Computed values

Crystal; Symmetry; System; Theory; Result; measured
Cr1 N8 Si4 W1; P-6m2; -; r²SCAN+rVV10; "mass per unit volume 5.48 g/cm³; energy above the convex hull of competing phases 74 meV/atom; cohesive energy 6.08 eV atom⁻¹"; -
Ba1 F6 Ni2; Fm-3m; -; r²SCAN linear response, Monte Carlo; AFM transition temperature T_N from linear-response Jij 301 K; -
CsAg3TiO4; P-43m; -; HSE06 hybrid DFT; theoretical Eg 1.60 eV; -
Ba2LuBiO6; I4/m; -; DFT (PBE); "mass per unit volume 7.87 g/cm³; energy above the convex hull of competing phases -79 meV/atom; cohesive energy 5.33 eV atom⁻¹"; -
As1 Fe2 La1 N1; Cmcm; -; r2SCAN meta-GGA; "mass per unit volume 7.29 g/cm³; energy above the convex hull of competing phases 3 meV/atom; cohesive energy 4.98 eV atom⁻¹; DOS at EF 0.31 per eV per atom"; -
Sr1 Tl1; Pm-3m; -; DFT (PBE); "mass per unit volume 6.98 g/cm³; energy above the convex hull of competing phases -87 meV/atom; cohesive energy 2.24 eV atom⁻¹; DOS at EF 0.59 per eV per atom"; -
Ca2Pt3O8; R-3m; -; HSE06 hybrid DFT; mean atomic volume 13.1 Å³ per atom; volume = 13.13 Å³/atom (diffraction)
Au2 Ge2 La1; I4/mmm; NM calculation; r2SCAN meta-GGA; "mass per unit volume 10.75 g/cm³; cohesive energy 4.35 eV atom⁻¹; DOS at EF 0.27 per eV per atom"; -
B6 W1; Pm-3m; -; r2SCAN meta-GGA; "maximum on-site magnetic moment 2.89 μ_B; magnetisation μ0M 0.60 T; spin polarization ratio at the Fermi energy (absolute value) 64 %; energy by which FM order is favored over the best competing order 8 meV per magnetic atom"; -
stannite-type copper magnesium tin sulfide; -; -; r2SCAN meta-GGA; net magnetization 0.00 μB/atom; -
F8 Pa1 Sc1; P4/mcc; -; r²SCAN+rVV10; E_form -4.11 eV atom⁻¹; -
Ba2TaMoO6; Cmcm; -; r2SCAN meta-GGA; "mass per unit volume 7.81 g/cm³; energy above the convex hull of competing phases -4 meV/atom; cohesive energy 6.45 eV atom⁻¹"; -